Calculated properties

compound, space group, method, volume per atom [Å³/atom], observed
Ti5WO13, P-1, DFT-r2SCAN, 10.7, -
Sr3Mg2CdZn3Sb6, Pnma, DFT-r2SCAN, 28.6, -
TlCuO, C2/c, r²SCAN+U, 19.5, -
CaPbFeNbO6, R3, r²SCAN+U, 12.4, -
Au5Si3, Cmmm, DFT-r2SCAN, 18.8, -
CuScOSe, P4/nmm, DFT-r2SCAN, 14.7, -
Sc2TiN3, C2/m, DFT-r2SCAN, 10.7, -
Zr5Si4O2S4, I4mm, DFT-r2SCAN, 16.1, -
SrAgCuSiTe4, P3_1, DFT-r2SCAN, 30.9, -
KNi2CoO6, Cmcm, r²SCAN+U, 12.8, -
tin(IV) pyrophosphate, P2_1/c, DFT-HSE06, 13.3, SnP2O7 (Pa-3): volume 14.04 Å³/atom (diffraction)
Rb4ZnP2, R-3m, r²SCAN+rVV10, 37.5, -